First-principles data

crystal, symmetry, system, functional, remark, result, experiment
monoclinic ordered InP0.375As0.625, Pm, "(001) biaxial strain, ε = +2%", PET-OMat-S+D3(BJ) (machine-learned potential), -, cell volume per atom 28.2 Å³ per atom, -
CsCl-type LuIr, -, "(001) biaxial strain, ε = +0.5%", WC, doubtful, N(E) within ~0.2 eV of E_F 0.223 states/eV per atom; Fermi-surface average of v_F 2.358 10⁵ m/s, -
K4CdP2, R-3m, -, DFT-PBEsol, -, cell parameter a 5.631 Å; c-axis lattice parameter 26.88 Å; crystallographic density D_x 2.232 g/cc; mean distance to the closest neighbouring atom 2.894 Å, "a = 5.681 Å (single crystal, single-crystal X-ray diffraction)"
MoO3, Pnna, -, vdW-DF-C09, -, cell volume per atom 12.9 Å³ per atom, MoO3 (Pnma): volume = 12.69 Å³/atom (diffraction)
TiHfCN, P4/mmm, +2.25% biaxial strain in the (001) plane, DFT-PBE, -, lattice strain perpendicular to the (001) planes -0.867 %, -
hexagonal close-packed Os, -, -, DFT-r2SCAN, -, N(E) within ~0.2 eV of E_F 0.554 states/eV per atom; Fermi-surface average of v_F 8.329 10⁵ m/s, -
Pd, -, -, MS2, -, N(E) within ~0.2 eV of E_F 1.919 states/eV per atom; Fermi-surface average of v_F 3.118 10⁵ m/s, -
cubic ordered Al0.75In0.25P, P-43m, "biaxially strained by +1% in the (001) plane, cell otherwise fixed", GLLB-SC, -, hole eff. mass (directional harmonic avg.) 0.382 m_e, -
monoclinic Zr2CN, C2/m, "(001) biaxial strain, ε = +1.2%", PW91, -, N(E) within ~0.2 eV of E_F 0.269 states/eV per atom, -
Ta2O5, Cmmm, -1.5% biaxial strain in the (010) plane, DFT (LDA), -, hole eff. mass (directional harmonic avg.) 1.984 m_e; strain energy 11.13 meV/atom; mean biaxial stress (tension positive) -8.520 GPa, -
rhombohedral BaPbOS, R3m, -, MACE-MPA-0 (machine-learned potential), -, cell volume per atom 25.0 Å³ per atom, -
tetragonal Tl2CoP2O7, P-421m, -, PBE+U, -, maximum site-projected spin moment 2.730 μB, -
cubic SmS, Fm-3m, +2% [110] uniaxial strain, WC, -, magnetic moment per atom 2.93 μ_B/atom, -
In2Ga3N2As3, Imm2, +0.5% uniaxial strain along [100], PET-MAD-S 1.6 (machine-learned potential), -, strain energy 0.175 meV/atom; tension-positive uniaxial stress 0.572 GPa, -
orthorhombic ordered W0.5Mo0.5, Cmmm, -, PET-OMAD-S (machine-learned potential), -, cell volume per atom 15.5 Å³ per atom, -
rhombohedral Ni4AgCuSn2, R-3m, -, AM05, doubtful: it includes the strain energy of another functional's geometry, E_f -0.15 eV atom⁻¹, -
trigonal Li2SnF6, P-31m, -, DFT (LDA), -, electron effective mass m* 0.79 m_e, -
cubic MgPt, Pm-3m, -, DFT-r2SCAN, -, N(E) within ~0.2 eV of E_F 0.466 states/eV per atom; Fermi-surface average of v_F 7.094 10⁵ m/s; energy difference ΔE with respect to the P213 phase -132.7 meV/atom, -
cubic YAu4In, F-43m, -, PET-OMat-S (machine-learned potential), -, E_f -0.47 eV atom⁻¹, -
trigonal ordered InAs0.5Sb0.5, P3m1, at 3 GPa, PET-OMAD-S (machine-learned potential), without LO-TO splitting, highest optical phonon frequency at Γ 215 cm^-1, -
1H-CaAlSi, -, -, MACE-MPA-0 (machine-learned potential), without LO-TO splitting, highest optical phonon frequency at Γ 435 cm^-1, -
SnHfS4, P-3m1, -, PBE+D3(BJ), -, hole eff. mass (directional harmonic avg.) 0.741 m_e, -
Cu, -, -, DFT-r2SCAN, -, K_0 164 GPa, bulk modulus = 133 GPa (298 K)
Al2TeSe, -, sheet, PBEsol+D3(BJ), -, average two-dimensional elastic modulus E_2D 64.65 N/m, -
BiNbO4, Pmn21, -, DFT-PBEsol, doubtful: it includes the strain energy of another functional's geometry, E_f -2.04 eV atom⁻¹, -
tetragonal NiCuAl, I-4m2, -, EAM (force field), doubtful, lowest optical phonon frequency at Γ (imaginary shown as negative) 191.6 cm^-1, -
tetragonal Ba2LiScO4, P4/mmm, -, SevenNet-0 (machine-learned potential), without LO-TO splitting, highest optical phonon frequency at Γ 764 cm^-1, -
Mg2SnSiO6, R3, +1.2% uniaxial strain along [0001], HSEsol, -, theoretical direct band gap 5.048 eV, -
trigonal PtS2, P-3m1, -, GFN1-xTB (tight binding), -, cell volume per atom 16.1 Å³ per atom, volume = 18.26 Å³/atom (diffraction)
D022 NbAl3, -, -, DFT-PBEsol, without LO-TO splitting, highest optical phonon frequency at Γ 360 cm^-1, -
Ru3NiSi4, R3, on the lattice of Co3NiSi4, DFT-PBEsol, -, mean distance to the closest neighbouring atom 2.293 Å; ⟨d⟩ from the Ru site to its 13 NNs 2.524 Å, -
InS, -, sheet, rev-vdW-DF2, without LO-TO splitting, highest optical phonon frequency at Γ 284 cm^-1, -